Computed values

CsUCuSe3 in Cmcm, +1.5% biaxial strain in the (100) plane
functional: GGA-PBEsol
average volume per atom: 28.6 Å³ per atom
experiment: unstrained CsUCuSe3 (Cmcm): volume 29.22 Å³/atom (153 K, diffraction)

SrCuSF in P4/nmm, -3.6% uniaxial strain along [001]
functional: PBEsol+D3(BJ)
average volume per atom: 15.5 Å³ per atom
experiment: unstrained SrCuSF (P4/nmm): volume 16.94 Å³/atom (diffraction)

C8H28F6N2O4V2 in P-1
functional: rVV10
average volume per atom: 8.7 Å³ per atom

Sr4Se3 in R-3m
functional: HSE
average volume per atom: 34.8 Å³ per atom

RuCoNi2Si8 in R-3m, at 6 GPa
functional: SevenNet-l3i5 (machine-learned potential)
average volume per atom: 13.1 Å³ per atom

γ-nitrogen (N), at 1 GPa
functional: PET-MAD-S 1.6+D3(BJ) (machine-learned potential)
average volume per atom: 18.1 Å³ per atom

Au2GaAsSe4 in I-4
functional: r²SCAN
average volume per atom: 26.0 Å³ per atom

LuCo2Ni in P4/mmm
functional: GGA-PBEsol
average volume per atom: 13.2 Å³ per atom

Ti3Mo5 in P4/mmm
functional: SG4
average volume per atom: 15.3 Å³ per atom

MoVS2Se2 in P-6m2
functional: rev-vdW-DF2
average volume per atom: 18.7 Å³ per atom

Cd3ZnS3Se in R3m
functional: GGA-PBEsol
average volume per atom: 19.4 Å³ per atom

HgRhSi2 in P4/nmm
functional: HSE
average volume per atom: 16.2 Å³ per atom

Ru2Pt3Ag3 in Pmm2
functional: GGA-PBEsol
average volume per atom: 15.2 Å³ per atom

Rb2K2AgAuP2 in Pm, +1.5% biaxial strain in the (010) plane
functional: MACE-MPA-0 (machine-learned potential)
average volume per atom: 30.6 Å³ per atom

Mg3Al2P4 in C2/c, at 3 GPa
functional: HSE
average volume per atom: 18.8 Å³ per atom

ZnMoO4 in Cmcm
functional: GGA-PBEsol
average volume per atom: 13.0 Å³ per atom
experiment: ZnMoO4 (P-1): volume 14.27 Å³/atom (diffraction)

Ca5S4Se in C2/m
functional: r²SCAN
average volume per atom: 23.8 Å³ per atom

PtCuAl in Imma, at 5 GPa
functional: PET-OMat-S (machine-learned potential)
average volume per atom: 13.4 Å³ per atom

W2MoCo3 in Pmm2
functional: PET-OMAD-S (machine-learned potential)
average volume per atom: 12.8 Å³ per atom

Al3B3N3SbP2 in P31m, +1.5% biaxial strain in the (0001) plane
functional: r²SCAN
average volume per atom: 12.7 Å³ per atom

S in Cmcm
functional: r2SCAN+D3(BJ)
average volume per atom: 23.7 Å³ per atom
experiment: S (Fddd): volume 25.76 Å³/atom (298 K, diffraction)

LaGaN2 in P3_121, -3.6% uniaxial strain along [0001]
functional: r²SCAN
average volume per atom: 14.9 Å³ per atom

Sc4GeTe3 in Pm-3m
functional: GGA-PBEsol
average volume per atom: 23.4 Å³ per atom

Pt3Pb3STe5 in Cm
functional: PET-OMat-S (machine-learned potential)
average volume per atom: 30.1 Å³ per atom